At the r²SCAN level, tetragonal HgBeSe$_{2}$ [I-42d] shows a modulus of rigidity of 29 GPa and a Young's modulus of 76 GPa.

According to r²SCAN, rhombohedral Sc$_{2}$Ta$_{3}$Hg$_{2}$C$_{4}$ [R-3m] has a modulus of rigidity of 52 GPa and a Young's modulus of 142 GPa.

According to r²SCAN, tetragonal V$_{2}$O$_{5}$ [I4/m] has a modulus of rigidity of 14 GPa and a Young's modulus of 36 GPa.

According to r2SCAN+rVV10, tetragonal Rb$_{2}$Cd$_{2}$AsI$_{3}$ [P-4m2] has a modulus of rigidity of 9 GPa and a Young's modulus of 24 GPa.

At the r²SCAN level, MoSi [P4/nmm] shows a modulus of rigidity of 158 GPa and a Young's modulus of 388 GPa.

According to PBEsol, tetragonal Ba$_{2}$La$_{5}$As$_{2}$Se$_{3}$S$_{2}$ [I4/mmm] has a modulus of rigidity of 36 GPa and a Young's modulus of 91 GPa.

According to r²SCAN, MAX-phase Ti$_{2}$AlN has a modulus of rigidity of 130 GPa and a Young's modulus of 311 GPa. As measured, it has a shear modulus of 124 GPa (MAX phase, hexagonal) and a Young's modulus of 277 GPa (ultrasonic pulse echo).

According to r²SCAN, Ruddlesden–Popper LiLaTiO$_{4}$ has a modulus of rigidity of 60 GPa and a Young's modulus of 155 GPa.

According to r²SCAN, monoclinic Ba$_{5}$Ta$_{2}$O$_{10}$ [C2] has a modulus of rigidity of 51 GPa and a Young's modulus of 128 GPa.

At the r²SCAN level, rhombohedral VB$_{2}$ [R-3m] shows a modulus of rigidity of 242 GPa and a Young's modulus of 561 GPa. In the lab, VB2 (P6/mmm) shows a Young's modulus of 510 GPa.

At the PBEsol level, CaTa4C5 [R-3m] shows a modulus of rigidity of 184 GPa and a Young's modulus of 446 GPa.

At the r²SCAN level, hexagonal GdNi$_{3}$ [P6$_{3}$/mmc] shows a modulus of rigidity of 58 GPa and a Young's modulus of 152 GPa.

At the r²SCAN level, Sc3Co4Al [I4/mmm] shows a modulus of rigidity of 70 GPa and a Young's modulus of 173 GPa.

At the r2SCAN+rVV10 level, trigonal SrBr$_{2}$ [P-3m1] shows a modulus of rigidity of 7 GPa and a Young's modulus of 18 GPa.

At the r²SCAN level, rhombohedral CoSi$_{4}$ [R-3m] shows a modulus of rigidity of 33.9 GPa and a Young's modulus of 93.5 GPa.

At the r²SCAN level, orthorhombic Hg$_{4}$P$_{2}$Se$_{3}$ [P222$_{1}$] shows a modulus of rigidity of 14 GPa and a Young's modulus of 38 GPa.